Calculated properties

Q: What does DFT-HSE06 give for Ni13Fe2O16 (C2/m)?
A: The net magnetization is 0.3 μB per atom.

Q: What does DFT-r2SCAN give for NiSrO2 (P212121)?
A: The atomic volume is 14 A^3/atom.
As measured, NiSrO2 (Cmcm) has a volume of 14.34 Å³/atom (diffraction).